First-principles data

TiSiC2 (P3m1) (P3m1-type order, 25% pairs of dissimilar atoms) was studied in PBE, where its cell volume per atom equals 11.8 Å³ per atom.

Within PBEsol, Ru2GeSi (Pmn2_1) ((001) in-plane biaxial strain of +1%) is found to have a cell volume per atom of 14.0 Å³ per atom.

Within PBEsol, ZrAg2BaTe4 (Cmm2) is found to have a cell volume per atom of 32.7 Å³ per atom.

ZrHfS2Se2 (C2) (C2-type order, 50% pairs of dissimilar atoms) was studied in PBE, where its cell volume per atom equals 32.5 Å³ per atom.

Within PET-OMat-S (machine-learned potential), cubic trivanadium silicide (under 8 GPa pressure) is found to have a cell volume per atom of 12.5 Å³ per atom. Experimentally, V3Si (Pm-3n) at ambient pressure has a volume of 13.03 Å³/atom (diffraction).

Within r2SCAN, ZnSn2O3 (C2/m) is found to have a cell volume per atom of 16.2 Å³ per atom.

MgCuPI (Pmm2) was studied in PBE, where its cell volume per atom equals 26.3 Å³ per atom.

B2NP (P3m1) was studied in PBEsol, where its cell volume per atom equals 8.7 Å³ per atom.